Calculated properties

In the lab, Ga0.8Al0.2N (alloy, P63mc) shows a band gap of 3.81 eV (film, photoluminescence peak). HSE06@PBE gives orthorhombic ordered Ga$_{0.8}$Al$_{0.2}$N [Imm2] a theoretical band gap of 3.18 eV.